Computed values

## SSe₃Zn₄ in P-4m2, tetragonal, Cu_Zn center (next to 4 Se), 1 in 16
GGA-PBEsol results
remark: doubtful
net μ_spin per cell: 0.274 μ_B
largest local spin magnetic moment μ_spin: 0.081 μ_B

## Ag₄In in R-3m, rhombohedral, (10-11) surface plane, 5.1 Å film
HSEsol results
work function: 4.20 eV

## CuRh₃Sc₄ in P4/mmm, tetragonal, (110) surface plane, 4.5 Å film
HSE results
work function: 3.60 eV

## MoS₅SeTa₂, 2D slab
GGA-PBEsol results
remark: doubtful
work function: 5.83 eV

## AlGa₃Ge₄O₁₄ in P1, triclinic
SevenNet-l3i5 (machine-learned potential) results
atomic volume: 12.4 A^3/atom

## K₂UO₄ (potassium uranate) in I4/mmm, tetragonal, Pu_U center, 1 in 5
GGA-PBEsol results
unit-cell parameter a: 4.311 Å
c-axis lattice parameter: 13.14 Å
average of the 6 shortest interatomic distances from the doping site: 2.060 Å
atomic volume change ΔΩ/Ω0: -0.559 %

## MgPb₂S₄Sn in P-1, triclinic, Zn_Mg center, 1 in 4
r²SCAN results
remark: doubtful: the cells may differ in a second way, such as a distortion that only some of them made, so their differences needn't come from the stated change
ΔE_sub: 1.68 eV

## In₂MgRu in Cmcm, orthorhombic, Fe_Ru center, 1 in 6
r²SCAN results
ΔE_sub: 0.87 eV

## Mg₂PbS₃, (11-20)-oriented film, about 8 Å thick (on the ordered crystal's own axes), with Sn for the outermost Pb
optB86b-vdW results
electron affinity: 3.58 eV

## CuAl₂O₄ (copper aluminate) in I4₁/amd, tetragonal, Na_Al center, 1 in 8
r²SCAN results
remark: doubtful: it includes the strain energy of another functional's geometry
ΔE_sub: 6.31 eV

## C₃NbTaTi₂ in R3m, rhombohedral, (11-20) surface plane, 7.7 Å film
r²SCAN results
calculated energy gap: 0.00 eV

## HfO₆ScTa in P4₂nm, tetragonal, (100) surface plane, 9.6 Å film
r²SCAN results
electron affinity: 3.93 eV

## Zr5AlPb2 in I4/mcm, (101) surface, 7.4 Å film
r2SCAN+rVV10 results
remark: doubtful: it includes the strain energy of another functional's geometry
surface energy σ: 1.80 J/m2

## MoCoNi in P3m1, (11-20) surface, 6.5 Å film
MACE-MPA-0 (machine-learned potential) results
surface energy σ: 2.33 J/m2

## AgBO₂ (silver metaborate) in C2/c, monoclinic, (001) surface plane, 7.6 Å film
r2SCAN+rVV10 results
ionisation energy: 6.54 eV

## AuCuSn₂ in P-3m1, trigonal, neutral V_Cu center (next to 1 Au, 1 Cu and 6 Sn), 36-atom cell, from the pure elements
r²SCAN results
energy of formation: 0.34 eV

## Cl₂CsFHg in P2₁/m, monoclinic
SevenNet-l3i5 (machine-learned potential) results
remark: without LO-TO splitting
highest phonon wavenumber at q = 0 (without LO–TO splitting): 399 cm^-1

## Ca₅O₆Zn in C2/m, monoclinic, Bi_Zn center, 1 in 4
LDA results
remark: doubtful: it includes the strain energy of another functional's geometry
ΔE_sub: 3.10 eV

## ScCuZnAl in F-43m, Y substituting for Sc, 1 in 8
MACE-MPA-0 (machine-learned potential) results
ΔE_sub: 0.19 eV

## Ir₃Ti in P6₃/mmc, hexagonal, (10-11) surface plane, 9.6 Å film
GGA-PBEsol results
surface energy σ: 3.20 J/m2

## Ag2CdSiS4 in Pmn21, Sb substituting for Cd, 1 in 4
HSE results
unit-cell parameter a: 7.986 Å
b: 6.920 Å
c-axis lattice parameter: 6.623 Å
average of the 4 shortest interatomic distances from the doping site: 2.803 Å
atomic volume change ΔΩ/Ω0: 1.579 %

## ZrTaNb9 in Cm
r²SCAN results
density: 9.107 g/cm3
average distance from each atom to its closest neighbor: 2.802 Å
unit-cell parameter a: 13.57 Å
b: 4.745 Å
c-axis lattice parameter: 7.179 Å
β (conventional cell): 119.1 °

## N₂S₃Cl₂ (thiodithiazyl dichloride) in P2₁, monoclinic, 2D slab, 3 layers
vdW-DF-cx results
calculated energy gap: 1.53 eV

## IrSn2 in Fm-3m, V substituting for Sn, 1 in 16
GGA-PBEsol results
density of states within about 0.4 eV of the Fermi energy: 0.434 states/eV per atom

## RuNi2Cu in P-6m2
LDA results
remark: doubtful: it includes the strain energy of another functional's geometry
heat of formation: 0.10 eV per atom

## AlB2-type hafnium diboride in P6/mmm, hexagonal, W_Hf center, 1 in 8
GGA-PBEsol results
density of states within about 0.4 eV of the Fermi energy: 0.162 states/eV per atom

## CoFeMnV in F-43m, cubic, (110) surface plane, 6.0 Å film
r²SCAN results
remark: doubtful
density of states within about 0.2 eV of the Fermi energy: 0.516 states/eV per atom
spin polarization ratio near the Fermi energy: -28.85 %
largest local spin magnetic moment μ_spin: 3.594 μ_B

## AlGa₂N₂P in P6₃mc, hexagonal, Hg_Ga center (3-fold site), 25% Hg
GGA-PBEsol results
density of states within about 0.4 eV of the Fermi energy: 0.171 states/eV per atom

## Ni₂Pt₂W in C2/m, monoclinic, (110) surface plane, 9.5 Å film
r²SCAN results
work function: 5.03 eV

## Br₂ClCr in C2/m, monoclinic, 2D slab, 1 layer
rev-vdW-DF2 results
cleavage energy Ecl: 0.21 J/m2

## 1T'-tantalum ditelluride in C2/m, monoclinic
r2SCAN+D3(BJ) results
unit-cell parameter a: 14.81 Å
b: 3.660 Å
c-axis lattice parameter: 9.456 Å
measured: a = 14.76, b = 3.63, c = 9.32 Å (X-ray diffraction at room temperature, on the paper's own axes)

## Ge₃Ni₄Si₅Ti₄ in Pm, monoclinic, Pt_Ni center (site 1 of 4), 1 in 8
r²SCAN results
ΔE_sub: -0.56 eV